Simulation summary

Formula	Space group	Case	experiment	Functional	Remark	Result
TaNb2CN2	P3m1, trigonal	(0001) plane strained biaxially by +1.5%	-	PBEsol	-	strain component in the direction normal to (0001) -0.471 %
BeSc2P2Se	P-6m2, hexagonal	-	-	r2SCAN	-	lowest zone-center optical phonon frequency (negative if imaginary) 51.48 cm⁻¹
ordered Ta0.8Nb0.2C	R-3m, rhombohedral	-	-	PBEsol	-	volume 11.0 Å³/atom
Li2GaAlO4	C2/m, monoclinic	-	-	PBE	-	cell parameter a 9.796 angstrom; cell length b 2.885 angstrom; lattice constant c 5.015 angstrom; ρ 4.150 g/cm^3; average nearest-neighbor distance ⟨d_NN⟩ 1.993 angstrom; cell angle beta (conventional cell) 99.67 °
NiTi	I4/mmm	-	NiTi (austenite, Pm-3m): density = 6.45 g/cm³	PBEsol	-	ρ 6.788 g/cm^3; average nearest-neighbor distance ⟨d_NN⟩ 2.478 angstrom; cell parameter a 6.120 angstrom; lattice constant c 11.14 angstrom; shortest Ni nearest-neighbor distance 2.421 angstrom
Tl2Ga2SbBi3	Pm	-3.6% biaxial strain in the (001) plane	-	PET-OMat-S (machine-learned potential)	doubtful: it relaxed to a cell whose proportions differ from the given one's by over 8%	total energy per atom referenced to zero strain 6.998 meV per atom; average in-plane stress (tensile positive) -0.982 GPa
Cs2AgGaF6	Fm-3m	-	-	GW (G₀W₀@PBE)	-	calculated lowest direct band-gap energy E_dir 5.637 eV
Cu	-	-	shear modulus = 48.3 GPa (293 K, 99.9% purity), Young's modulus = 130 GPa (fcc, 298 K), C11 = 167 GPa (fcc, 300 K, electromagnetic acoustic resonance), C12 = 121 GPa (fcc, single crystal, 298 K), C44 = 75 GPa (cubic, single crystal, 298 K), Poisson's ratio = 0.343 (A1 (fcc))	PBEsol	doubtful	polycrystalline shear modulus in the Voigt-Reuss-Hill approximation 61.21 GPa; E_Hill 164.1 GPa; single-crystal elastic constant C11 213.1 GPa; single-crystal elastic constant C12 150.4 GPa; single-crystal elastic constant C44 95.61 GPa; VRH Poisson's ratio 0.340
HfZrTi2O8	P422, tetragonal	-	-	r2SCAN	-	calculated lowest direct band-gap energy E_dir 3.437 eV
ordered TiS0.5Se1.5	-	sheet, +1.5% in-plane uniaxial strain perpendicular to the shortest lattice vector	-	LDA	-	cell parameter a 3.384 angstrom; cell length b 5.989 angstrom; average nearest-neighbor distance ⟨d_NN⟩ 2.445 angstrom; vertical distance between the top and bottom atoms 3.113 angstrom; shortest center-to-vertex distance in the Se coordination polyhedron 2.508 angstrom; longest center-to-vertex distance in the Se coordination polyhedron 2.537 angstrom
ordered AlSb0.5As0.5	F-43m, cubic	-	-	PBEsol	-	direction-averaged hole mass m_h (harmonic mean) 0.184 m₀; relative energy vs. P-4m2 ordering 6.870 meV per atom
ordered Ge0.5Si4.5C2	Cm, monoclinic	-	-	AM05	doubtful: it includes the strain energy of another functional's geometry	enthalpy of formation 0.20 eV atom⁻¹
NbMoSe4	P-6m2, hexagonal	-	-	GFN1-xTB (tight binding)	doubtful: it relaxed to a cell whose proportions differ from the given one's by over 8%	volume 18.5 Å³/atom
Hf2CoCuSn2	P3m1, trigonal	-	-	PBE	-	volume 18.9 Å³/atom
Sr3Ti2SnO9	P4/mmm, tetragonal	(001) plane strained biaxially by +4.5%	-	r2SCAN	-	volume 13.3 Å³/atom
Al8PAs7	Pm	on the lattice of Ga8PAs7	-	PBE	-	average electron effective mass 0.32 m₀
cubic SrSnO3	-	-	-	PET-OMat-S (machine-learned potential)	-	longitudinal wave speed c_L in a polycrystal 6.514 km s⁻¹; polycrystalline shear wave velocity 3.777 km s⁻¹; θ_D from the mean sound velocity 518.9 K
Cs2VPbBr6	Fm-3m, cubic	-	-	PET-OMat-S (machine-learned potential)	without LO-TO splitting	highest optical phonon frequency at Γ 183 cm⁻¹
In3P2As	I-4m2, tetragonal	-	-	r²SCAN+D4	-	volume 26.4 Å³/atom
PbZn2S2Se	P3m1	-	-	SevenNet-0 (machine-learned potential)	-	volume 25.2 Å³/atom
Li8S3O	Pm-3m, cubic	(001) plane strained biaxially by +1.5%	-	PBE	-	volume 13.9 Å³/atom
GaB3As2Sb2	P3m1, trigonal	-	-	SevenNet-l3i5 (machine-learned potential)	-	volume 17.9 Å³/atom
Y2PCl2F	Pmmm	-	-	PET-MAD-S 1.6 (machine-learned potential)	-	lowest zone-center optical phonon frequency (negative if imaginary) -205.4 cm⁻¹
Ca2TiMnBi4	P-4m2, tetragonal	-	-	PET-OMat-S (machine-learned potential)	-	enthalpy of formation -0.31 eV atom⁻¹
HgAl3	P-6m2, hexagonal	-	-	WC	-	lowest zone-center optical phonon frequency (negative if imaginary) 60.08 cm⁻¹
fluorite-type CoSi2	-	-	Young's modulus = 160 GPa, C11 = 225 GPa (single crystal, 298 K, ultrasonic), C12 = 138 GPa (single crystal, 298 K, ultrasonic)	PBE	-	density of states N(E) averaged over approximately E_F ± 0.2 eV 0.353 states/eV per atom; average Fermi velocity 7.350 10⁵ m/s; polycrystalline shear modulus in the Voigt-Reuss-Hill approximation 64.66 GPa; E_Hill 173.1 GPa; single-crystal elastic constant C11 236.1 GPa; single-crystal elastic constant C12 150.2 GPa
YOCl	Cmme, orthorhombic	lattice parameters set to NdOCl values	-	PBE	doubtful	average electron effective mass 1.03 m₀
AuAgHg2	Pmm2, orthorhombic	(001) plane strained biaxially by -1.5%	-	vdW-DF-cx	-	total DOS at the Fermi energy 0.324 states/eV per atom
MgCuBiBr	P4/mmm	-	-	PET-OMat-S (machine-learned potential)	-	enthalpy of formation -0.13 eV atom⁻¹
ordered CdS0.5Se0.5	-	sheet, lattice parameters set to Sn2SSe values	-	WC	without LO-TO splitting	highest optical phonon frequency at Γ 269 cm⁻¹
TiMo	Cmmm, orthorhombic	4 GPa	-	PBE	-	cell parameter a 3.150 angstrom; cell length b 4.635 angstrom; lattice constant c 4.274 angstrom; ρ 7.654 g/cm^3; average nearest-neighbor distance ⟨d_NN⟩ 2.655 angstrom; shortest center-to-vertex distance in the Ti coordination polyhedron 2.655 angstrom
Pt3NiGeSi3	Pm, monoclinic	(001) plane strained biaxially by -1.6%	-	PBE	-	longest center-to-vertex distance in the Pt coordination polyhedron 3.027 angstrom; strain component in the direction normal to (001) 1.846 %